DFT results

Experimentally, CaTa4O11 (P6322) has a band gap of 4.4 eV (powder). hybrid DFT (HSE06) predicts that calciotantite (CaTa<sub>4</sub>O<sub>11</sub>) has a theoretical E<sub>g</sub>^dir of 5.25 eV.

Experiment gives AgBiP2Se6 (R-3) a smallest direct gap of 1.67 eV (at 20 K, by thermoreflectance, on a thin flake). hybrid DFT (HSE06) predicts that AgBiP<sub>2</sub>Se<sub>6</sub> in R-3, #148 has a theoretical E<sub>g</sub>^dir of 2.06 eV.

hybrid DFT (HSE06) predicts that Zn3BeSe4 in P-43m has a theoretical E<sub>g</sub>^dir of 2.99 eV and a theoretical band gap including spin-orbit coupling of 2.85 eV.

hybrid DFT (HSE06) gives YWN<sub>3</sub> in C2/c, #15 a theoretical E<sub>g</sub>^dir of 3.54 eV.

hybrid DFT (HSE06) predicts that AgZnInTe3 in I-42d has a theoretical E<sub>g</sub>^dir of 1.21 eV.

hybrid DFT (HSE06) gives Ca3FeRhO6 in R-3c a theoretical E<sub>g</sub>^dir of 2.81 eV.

hybrid DFT (HSE06) gives HgZnTe<sub>2</sub> in P-4m2, #115 a theoretical E<sub>g</sub>^dir of 0.97 eV.

hybrid DFT (HSE06) gives MgGe(BO3)2 in R-3 a theoretical E<sub>g</sub>^dir of 6.75 eV and a theoretical band gap including spin-orbit coupling of 6.59 eV.

In experiments on SnS (orthorhombic puckered-layer (Pmcn), Pnma), the smallest direct gap is 1.28 eV (300 K, polarized reflection/transmission). hybrid DFT (HSE06) predicts that SnS in Cmc2<sub>1</sub>, #36 has a theoretical E<sub>g</sub>^dir of 1.58 eV.

r2SCAN+U gives Mg6FeO8 in Fm-3m a theoretical E<sub>g</sub>^dir of 2.07 eV.

r2SCAN+U predicts that Fe2GeO5 in Pnnm has a theoretical E<sub>g</sub>^dir of 2.17 eV.

hybrid DFT (HSE06) predicts that CaCd2S3 in Imm2 has a theoretical E<sub>g</sub>^dir of 2.95 eV.

hybrid DFT (HSE06) gives Ba<sub>3</sub>As<sub>4</sub> in Fdd2, #43 a theoretical E<sub>g</sub>^dir of 1.01 eV.

hybrid DFT (HSE06) predicts that DyTiSbO<sub>6</sub> in P312, #149 (remark: 4f levels left out) has a theoretical E<sub>g</sub>^dir of 4.76 eV.

hybrid DFT (HSE06) gives Ba<sub>4</sub>ZrN<sub>4</sub> in P-1, #2 a theoretical E<sub>g</sub>^dir of 1.81 eV, a theoretical band gap including spin-orbit coupling of 1.81 eV, a crystal density of 5.72 g/cm³ and an energy relative to the most stable decomposition products of 41 meV/atom.

hybrid DFT (HSE06) gives Cu<sub>2</sub>CdGeTeSe<sub>3</sub> in Cm, #8 a theoretical E<sub>g</sub>^dir of 0.79 eV and a theoretical band gap including spin-orbit coupling of 0.67 eV.

hybrid DFT (HSE06) gives SbPS<sub>4</sub> in P-1, #2 a theoretical E<sub>g</sub>^dir of 2.75 eV.

hybrid DFT (HSE06) gives AgTaWO6 in R3 a theoretical E<sub>g</sub>^dir of 3.12 eV and a theoretical band gap including spin-orbit coupling of 2.91 eV.

hybrid DFT (HSE06) predicts that Na<sub>2</sub>MgGeTe<sub>4</sub> in I-42m, #121 has a theoretical E<sub>g</sub>^dir of 0.87 eV.

hybrid DFT (HSE06) predicts that CuMnGaSe3 in Cc has a theoretical E<sub>g</sub>^dir of 1.69 eV and a theoretical band gap including spin-orbit coupling of 1.67 eV.

Experiment gives BiO2 (C2/c) an optical gap of 2.0 eV (at an unstated temperature) and an optical gap of 2.0 eV (monoclinic, powder, UV-Vis diffuse reflectance). hybrid DFT (HSE06) gives BiO<sub>2</sub> in C2/c, #15 a theoretical E<sub>g</sub>^dir of 2.35 eV, a theoretical band gap including spin-orbit coupling of 2.22 eV and a crystal density of 8.95 g/cm³.

When Zn3In2O6 (lamellar, wurtzite-type ZnO slabs interspersed with InO3 lamella, R-3m) is measured, the band gap is 2.6 eV. hybrid DFT (HSE06) predicts that Zn<sub>3</sub>In<sub>2</sub>O<sub>6</sub> in R3m, #160 has a theoretical E<sub>g</sub>^dir of 2.24 eV and a theoretical band gap including spin-orbit coupling of 2.23 eV.

DFT (r2SCAN) predicts that Bi4Ta2O11 in P-1 has a theoretical E<sub>g</sub>^dir of 3.31 eV.

r2SCAN+rVV10 predicts that Al<sub>2</sub>Sn<sub>4</sub>O<sub>11</sub> in P-1, #2 has a theoretical E<sub>g</sub>^dir of 2.95 eV.

HSE06+D3 gives Ca<sub>4</sub>TiN<sub>4</sub> in P-1, #2 a theoretical E<sub>g</sub>^dir of 2.78 eV, a crystal density of 3.26 g/cm³ and an energy relative to the most stable decomposition products of -53 meV/atom.

r2SCANh predicts that CuMg<sub>2</sub>InSe<sub>4</sub> in I-42m, #121 has a theoretical E<sub>g</sub>^dir of 1.82 eV, a theoretical band gap including spin-orbit coupling of 1.77 eV, a crystal density of 4.44 g/cm³ and an energy relative to the most stable decomposition products of 17 meV/atom.

hybrid DFT (HSE06) gives Y3Sb5O12 in I-43m a theoretical E<sub>g</sub>^dir of 4.26 eV and a theoretical band gap including spin-orbit coupling of 4.23 eV.

hybrid DFT (HSE06) predicts that Cu<sub>2</sub>NdLa<sub>3</sub>Ba<sub>2</sub>O<sub>10</sub> in #38 (remark: 4f levels left out) has a theoretical E<sub>g</sub>^dir of 3.87 eV.

hybrid DFT (HSE06) gives TlNbCl<sub>6</sub> in C2/c, #15 a theoretical E<sub>g</sub>^dir of 3.17 eV.

hybrid DFT (HSE06) gives CuIn<sub>3</sub>Sb<sub>2</sub>Te<sub>2</sub> in P-4m2, #115 a theoretical E<sub>g</sub>^dir of 0.56 eV.

hybrid DFT (HSE06) predicts that Ga<sub>2</sub>TeSe<sub>2</sub> in I4<sub>1</sub>md, #109 has a theoretical E<sub>g</sub>^dir of 2.56 eV and a theoretical band gap including spin-orbit coupling of 2.20 eV.

r2SCAN+U predicts that InMoO<sub>4</sub> in Cmmm, #65 has a theoretical E<sub>g</sub>^dir of 1.72 eV.